PBEsol run on CrSi2-type TaGe2 finished: E_form = -0.33 eV atom⁻¹
LDA run on TaMo2SnS8 in #187 finished: mean atomic volume = 18.2 Å³ per atom
PBE run on PtHg2GaPb2 in #166 finished: E_form = -0.05 eV atom⁻¹
PBEsol run on Fe3O4 in Fd-3m, Mn substituting for Fe (4-fold site), 1 in 12 (remark: not the ground state) finished: substitutional energy = -0.69 eV
PBEsol run on TiNiSi4 in #166, V_Ti (q = 0) defect, 24-atom cell finished: average outward displacement of the defect's nearest neighbors = -0.075 Å, maximum host-atom displacement Δr_max = 0.091 Å
SevenNet-0 (machine-learned potential) run on TaVMoO8, sheet finished: alloy formation energy referenced to the corresponding V2MoO8 and Ta2MoO8 sheets = 1.250 meV atom⁻¹
optB86b-vdW run on layered LiCoO2 in R-3m (remark: doubtful: it includes the strain energy of another functional's geometry) finished: E_form = -1.72 eV atom⁻¹ [experiment: formation enthalpy = -678.1 kJ/mol (powder, 298 K, high-temperature oxide melt drop solution calorimetry)]
MACE-MPA-0 (machine-learned potential) run on Cd3SeTe2 in P63mc, neutral Cd vacancy (next to 4 Te), 36-atom cell, from the pure elements finished: E_form = 1.78 eV
PBE run on SbGe2 in #3 finished: mean atomic volume = 22.8 Å³ per atom
PBE run on Zr2TaNbN4 in #187 finished: unit-cell parameter a = 3.068 Å, lattice constant c = 11.16 Å
PBE run on Ga2Al2Sb3As in #160 finished: E_form = -0.19 eV atom⁻¹
vdW-DF-cx run on MoSnSi in P3212, (0001) surface, 7.0 Å film (remark: doubtful: it includes the strain energy of another functional's geometry) finished: E_surf = 1.62 J/m²
PBE run on MgGeO3 in C2/m, neutral O vacancy (site 3 of 3), 30-atom cell finished: maximum host-atom displacement Δr_max = 0.275 Å
LDA run on WMo2Si6(001) surface in #21, 19.6 Å film finished: mean nearest-neighbor separation = 2.509 Å, distance between the top and bottom atomic planes of the slab = 17.56 Å, minimum distance between any two atoms = 2.418 Å
r²SCAN run on fluorite-type PtGa2 in Fm-3m (remark: doubtful) finished: density of states within about 0.4 eV of the Fermi energy = 0.415 states/eV per atom
rev-vdW-DF2 run on PbSnO2 in #99, ultrathin sheet, 2 layers finished: electron band mass = 0.53 m₀
PET-OMAD-S+D3(BJ) (machine-learned potential) run on Ir2SbAsS2 in #4 (remark: without LO-TO splitting) finished: highest optical phonon frequency at Γ = 394 cm-1
PBE run on Sn3Ge3SeS2Te3(010) surface in #8, 6.2 Å film (remark: doubtful: it includes the strain energy of another functional's geometry) finished: E_surf = 0.29 J/m²
r²SCAN run on InGaAl2Sb4 in #8 finished: mean atomic volume = 30.7 Å³ per atom
PBEsol run on V2W3(110) surface in #12, 8.2 Å film finished: density of states within about 0.2 eV of the Fermi energy = 0.937 states/eV per atom
PBE+D3(BJ) run on SrCdZnAs2 in #156, As_Cd (q = 0) defect, 45-atom cell finished: calculated maximum gap around the Fermi energy = 0.298 eV, calculated energy gap between occupied and unoccupied states = 0.000 eV
PBEsol run on FeNiB(110) surface in #69, 3.6 Å film finished: density of states within about 0.2 eV of the Fermi energy = 0.983 states/eV per atom, spin polarisation near the Fermi level = -46.63 %, largest atomic spin magnetic moment = 2.567 μ_B
PET-OMat-S (machine-learned potential) run on Co2InSb(100) surface in #4, 14.8 Å film finished: E_surf = 0.95 J/m²
LDA run on Y2Sc2In3N7 in #44 finished: calculated maximum gap around the Fermi energy = 1.110 eV, calculated energy gap between occupied and unoccupied states = 1.110 eV
PBE run on MoSnS4 in P-6m2, Ta substituting for Sn, 1 in 4 (remark: doubtful: it includes the strain energy of another functional's geometry) finished: substitutional energy = -2.59 eV
PET-OMat-S (machine-learned potential) run on CoNiGe2(010) surface in #31, 16.0 Å film finished: E_surf = 1.89 J/m²
PBE run on HfSnGe2O8 in #82, Al_Ge defect (site 1 of 2), 1 in 8 finished: unit-cell parameter a = 4.867 Å, lattice constant c = 10.78 Å, mean dopant-site bond length (CN = 4) = 1.821 Å, relative variation of the volume per atom = -0.009 %
PBEsol run on Be in P63/mmc finished: density of states within about 0.4 eV of the Fermi energy = 0.057 states/eV per atom
RPBE run on Hf4Zr2Se7S5, ultrathin sheet (remark: doubtful: it includes the strain energy of another functional's geometry) finished: E_form = -1.39 eV atom⁻¹
TPSS run on V2WMoS8 in #25 (remark: doubtful: the average over energy may be far from the value at the Fermi level itself, and can even change the other way) finished: density of states within about 0.4 eV of the Fermi energy = 0.449 states/eV per atom
HSE06 run on Bi2ScSbSe2Te4, V_Te (q = 0) defect (next to 1 Sb and 2 Sc) in a sheet, 20-atom cell finished: calculated maximum gap around the Fermi energy = 0.800 eV, calculated energy gap between occupied and unoccupied states = 0.800 eV
rSCAN run on bcc Ta finished: density of states within about 0.4 eV of the Fermi energy = 1.246 states/eV per atom